Calculated properties

At the r²SCAN level, Cu2O (space group Pn-3m) (at 10 GPa) shows an average volume per atom of 12.0 Å³ per atom. In experiments on Cu2O (Pn-3m) at ambient pressure, the volume is 12.96 Å³/atom (diffraction).
At the LAK level, SrAg2Si2 (space group I4/mmm) shows an average volume per atom of 21.2 Å³ per atom. Experimentally, it has a volume of 20.11 Å³/atom (diffraction).
At the GGA-PBE level, TiW7 (space group #229) shows an average volume per atom of 16.1 Å³ per atom.
At the MACE-MPA-0 (machine-learned potential) level, Ga3PAs2 (space group #119) shows an average volume per atom of 22.7 Å³ per atom.
At the GGA-PBE level, LiMgPdSn (space group #216) shows an average volume per atom of 17.3 Å³ per atom. Experiment gives it a volume of 16.54 Å³/atom (diffraction).
At the PET-OMAD-S (machine-learned potential) level, rhombohedral Sb (space group #166) (+1% equibiaxial strain in (0001)) shows an average volume per atom of 30.1 Å³ per atom. In experiments on unstrained Sb (R-3m), the volume is 30.21 Å³/atom (299 K, diffraction).
According to PET-OMAD-S (machine-learned potential), YRu3B2 (space group #191) has an average volume per atom of 12.8 Å³ per atom. As measured, it has a volume of 13.13 Å³/atom (diffraction).
At the GGA-PBEsol level, B3 AlP (-1.5% equibiaxial strain in (001)) shows an average volume per atom of 20.1 Å³ per atom.
At the LDA level, NbRuSb half-Heusler shows an average volume per atom of 18.8 Å³ per atom.
At the PET-OMAD-S (machine-learned potential) level, NbW3 (space group Pm-3m) shows an average volume per atom of 16.5 Å³ per atom.
According to PET-OMAD-S (machine-learned potential), normal spinel Mg2TiO4 (space group #227) has an average volume per atom of 10.5 Å³ per atom.
According to GGA-PBEsol, ordered AlP0.5As0.5 (space group #160) has an average volume per atom of 21.7 Å³ per atom.